First-principles data

L21 MnCo2Al (under biaxial strain of +2.4% in the (111) plane, other dimensions fixed) was studied in r2SCAN, where its net magnetic moment μ equals 1.07 Bohr magnetons per atom. Experiment gives unstrained MnCo2Al (Fm-3m) a saturation moment per atom of 0.99 μB (polycrystal, 5 K, SQUID magnetometry).